Na3SmMn3O3(AsO4)3 (P63/m): calculated and measured properties

Volume. In the lab it is 12.80 Å³/atom (293 K, diffraction). Calculations give 12.85 Å³/atom with r2SCAN+U.